Compound, Symmetry, Case, Method, Remark, Result, lab value
Ga2AlN3, P3m1, ε_biax = -0.75% in the (0001) plane, GGA-PBEsol, -, volume per atom 10.9 A^3/atom, -
SnGeSi, C2/m, ε_biax = +1% in the (001) plane, GFN1-xTB (tight binding), -, volume per atom 26.0 A^3/atom, -
Ru3Ni, Immm, at 4.5 GPa, TPSS, -, density of states within about 0.2 eV of the Fermi energy 1.070 states/eV per atom; average electron speed at the Fermi level 3.572 10⁵ m/s, -
Bi2RuAlO6, Fm-3m, -, r²SCAN, doubtful, magnetic moment per atom 0.11 Bohr magnetons per atom, -
ruthenium metal, -, ε_biax = +1.5% in the (0001) plane, rev-vdW-DF2, -, calculated bandgap energy 0.00 eV, "unstrained Ru (hexagonal, P63/mmc): band gap 0 eV (a metal, no gap)"
Pb2CuWSe6, I4/m, -, GGA-PBEsol, -, density of states within about 0.2 eV of the Fermi energy 0.698 states/eV per atom, -
ZrPtNi2Si4, Pm, +1.5% shear strain between [010] and [001], r²SCAN, -, calculated bandgap energy 0.00 eV, -
wurtzite InP, P63mc, -, r²SCAN, without LO-TO splitting, highest Γ-point phonon frequency 334 cm⁻¹, "InP (zinc blende (B3), F-43m): highest zone-centre phonon 306.9 cm⁻¹ (confocal micro-Raman)"
wurtzite indium(III) arsenide, P63mc, -, PBE+D3(BJ), -, volume per atom 28.8 A^3/atom, InAs (F-43m): volume 27.79 Å³/atom (diffraction)
HfZrTiO6, P3m1, -, GGA-PBE, -, harmonic mean of the directional hole effective masses 0.709 m0, -
BiSb3Se3Te3, -, 2D sheet, HSE06@PBE, -, calculated Eg (direct) 1.495 eV, -
NbVN2, P3m1, -, PET-OMAD-S (machine-learned potential), -, formation energy per atom -0.93 eV per atom, -
Fe3Co2Pd2, R3m, -2.4% strain applied along the [0001] axis, LDA, -, density of states within about 0.2 eV of the Fermi energy 1.452 states/eV per atom; spin polarization near the Fermi level -25.86 %; maximum local spin moment 2.488 Bohr magnetons; strain energy 6.568 meV atom⁻¹; uniaxial normal stress (compression negative) -7.358 GPa, -
TiIr2NbO8, Cmmm, -, PET-OMAD-S (machine-learned potential), -, volume per atom 10.8 A^3/atom, -
ZrSn3S8, R-3m, +1.6% strain applied along the [0001] axis, r2SCAN+D3(BJ)-ATM, -, electron effective mass 0.45 m0, -
Ba2NbZrO6, P4/mmm, -, MACE-MPA-0 (machine-learned potential), -, bulk modulus B0 151 GPa, -
TiMoS4, P-6m2, -, GFN1-xTB (tight binding), doubtful: it relaxed to a cell whose proportions differ from the given one's by over 8%, wavenumber of the lowest-lying optical phonon at the Brillouin zone centre (negative if imaginary) 16.45 cm⁻¹, -
V4InC3, P63/mmc, -, PW91, -, calculated bandgap energy 0.00 eV, -
Li2AuAgCd4, R3m, -, PET-OMAD-S (machine-learned potential), without LO-TO splitting, highest Γ-point phonon frequency 337 cm⁻¹, -
C16 Zr2Ni, -, -1.5% strain applied along the [100] axis, LDA, -, density of states within about 0.2 eV of the Fermi energy 1.088 states/eV per atom, -
Zn5HgSe5Te, P3m1, -, PET-OMat-S (machine-learned potential), without LO-TO splitting, highest Γ-point phonon frequency 223 cm⁻¹, -
rock-salt ZrN, Fm-3m, -, LDA, -, volume per atom 11.6 A^3/atom, volume 11.99 Å³/atom (diffraction)
monoclinic HfO2, P21/c, -2.25% biaxial strain in the (001) plane, r²SCAN, doubtful, harmonic mean of the directional hole effective masses 3.229 m0; strain energy 16.83 meV atom⁻¹, -
Ag2HgGeS4, I-4, -, GGA-PBEsol, -, volume per atom 22.6 A^3/atom, -